First-principles data

SCAN+rVV10 gives fluorite-type platinum dialuminide (Fm-3m, No. 225) an atomic volume of 16.7 A^3/atom. Measurements on it find a volume of 17.20 Å³/atom (diffraction).
DFT (PBEsol) gives GaAl2N2P (P3m1, No. 156) (under uniaxial strain of -1.5% in the [11-20] direction) an electronic density of states near the Fermi level (within about 0.2 eV) of 0.110 states/eV per atom, a mean ρ0 × λ over crystal directions of 44.15 10⁻¹⁶ Ω m², a strain energy Es of 1.684 meV/atom and an applied uniaxial stress (σ > 0 for tension) of -2.670 GPa.
DFT (LDA) gives AgCd2InS4 (I-42m, No. 121) (-4.5% (001) biaxial strain) (remark: without LO-TO splitting) an ω_max(Γ) of 330 cm^-1.
HSE06+BSE gives KAgF2 (P6_3/mmc, No. 194) (+3% (11-20) biaxial strain) an Eb^exc of the direct-exciton ground state of 1.765 eV.
PET-OMat-S (machine-learned potential) gives V4CN3 (Cmm2, No. 35) (remark: without LO-TO splitting) an ω_max(Γ) of 684 cm^-1.
r2SCAN+SOC predicts that TaIr (Pnma, No. 62) (remark: doubtful: it relaxed to a cell whose proportions differ from the given one's by over 8%) has an electronic density of states near the Fermi level (within about 0.2 eV) of 0.403 states/eV per atom.
DFT (r2SCAN) gives SrCa2O3 (P-3m1, No. 164) (under 6 GPa) a theoretical direct band gap of 4.147 eV.
BEEF-vdW gives Ba2AuAs (R-3m) a softest optical mode frequency at q = 0 (negative if unstable) of 47.13 cm^-1.
hybrid DFT (HSE06) gives CdAgCl3 (P-31m) (on the lattice of MgAgCl3) a theoretical direct band gap of 3.838 eV.
DFT (LDA) gives HgPb3Se4 (P-43m) an atomic volume of 34.7 A^3/atom.
MACE-MPA-0 (machine-learned potential) gives GdSnN (P4/nmm) a bulk elastic modulus of 31 GPa.
DFT (r2SCAN) predicts that Ta2WMo (P4/mmm, No. 123) has a cell length a of 3.219 Å, a cell parameter along the c axis of 6.447 Å, a crystal density of 15.95 g/cm3 and a mean nearest-neighbour distance of 2.787 Å.
DFT (PBEsol) predicts that TaWGeSi3 (P4mm, No. 99) (-1.6% (100) biaxial strain) (remark: without LO-TO splitting) has an ω_max(Γ) of 404 cm^-1.
DFT (r2SCAN) gives HfZrIn (P4/nmm) a cell length a of 4.210 Å, a cell parameter along the c axis of 7.827 Å, a crystal density of 9.204 g/cm3 and a mean nearest-neighbour distance of 2.993 Å.
PET-OMAD-S (machine-learned potential) gives Hf6CNO (P312) (-4.5% uniaxial strain along [1-100]) an atomic volume of 14.8 A^3/atom.
hybrid DFT (HSE06) gives BAl3P3As (Pm, No. 6) a crystal density of 2.885 g/cm3, a mean nearest-neighbour distance of 2.197 Å, a cell length a of 6.197 Å, a unit-cell edge length b of 3.702 Å, a cell parameter along the c axis of 6.514 Å and a conventional unit-cell parameter β of 90.02 °.
DFT (PBEsol) predicts that Y2Si3Al3 (Pmmm, No. 47) has a heat of formation of -0.40 eV atom⁻¹.
HISS predicts that Mn3PdC (Pm-3m) (remark: not the ground state) has a theoretical Eg of 0.00 eV.
DFT (r2SCAN) predicts that Si5Se7 (C2/m, No. 12) (remark: doubtful: it relaxed to a cell whose proportions differ from the given one's by over 8%) has an electronic density of states near the Fermi level (within about 0.4 eV) of 0.202 states/eV per atom, a Hill-averaged shear modulus GH of 17.39 GPa, an E_VRH of 41.67 GPa, a Poisson's ratio (Voigt–Reuss–Hill average) of 0.198, a longitudinal wave velocity of the polycrystalline aggregate of 3.349 km s⁻¹ and a transverse wave speed cT in a polycrystalline solid of 2.054 km s⁻¹.
PBEsol+DMFT gives Pt4Ni (I4/m, No. 87) a largest lasting magnetic moment of any d shell in the paramagnetic regime of 0.429 Bohr magnetons, a maximum instantaneous local moment of a d shell of 1.055 Bohr magnetons and a ratio of the quasiparticle effective mass to the band mass of 1.340.
hybrid DFT (HSE06) gives ZrTiZn (P4/nmm, No. 129) an electronic density of states near the Fermi level (within about 0.2 eV) of 0.763 states/eV per atom.
DFT (PBEsol) gives Rb2Cd2F4BrCl (I4mm, No. 107) (under 1 GPa) a cell length a of 5.961 Å, a cell parameter along the c axis of 12.69 Å, a crystal density of 4.324 g/cm3, a mean nearest-neighbour distance of 2.380 Å, a shortest F–X distance (X in the first shell) of 2.214 Å and a d_max from F to its first coordination shell of 2.220 Å.
hybrid DFT (HSE06) gives BAl3N2As2 (Cm, No. 8) a theoretical direct band gap of 0.648 eV.
LAK gives zinc-blende indium antimonide (F-43m, No. 216) (under uniaxial strain of +2% in the [110] direction) a strain energy Es of 2.344 meV/atom and an applied uniaxial stress (σ > 0 for tension) of 1.104 GPa.
hybrid DFT (HSE06) predicts that CoGeN2 (P63/mmc) has a softest optical mode frequency at q = 0 (negative if unstable) of 77.15 cm^-1.
DFT (r2SCAN) gives Mn2Fe4Al3In3 (I4/mmm, No. 139) an atomic volume of 15.2 A^3/atom.
DFT (PBEsol) gives wolframite-type magnesium molybdate (P2/c, No. 13) a bulk elastic modulus of 137 GPa.
PET-MAD-S 1.6 (machine-learned potential) gives Y3Au2Ag (P4/mmm) an atomic volume of 23.5 A^3/atom.
GFN1-xTB (tight binding) gives Ga4Al2P5Sb (P3m1) a softest optical mode frequency at q = 0 (negative if unstable) of 24.26 cm^-1.
BEEF-vdW gives LaBiFe2O6 (R32, No. 155) an electronic density of states near the Fermi level (within about 0.4 eV) of 0.569 states/eV per atom, a degree of spin polarisation around EF of -52.64 % and a maximum atom-resolved spin moment of 3.283 Bohr magnetons.
DFT (r2SCAN) gives Na2ScAsS4 (P2/m, No. 10) a theoretical direct band gap of 2.023 eV.
DFT (r2SCAN) gives K2TaRuO6 (Fm-3m, No. 225) (remark: not the ground state) a theoretical Eg of 0.00 eV.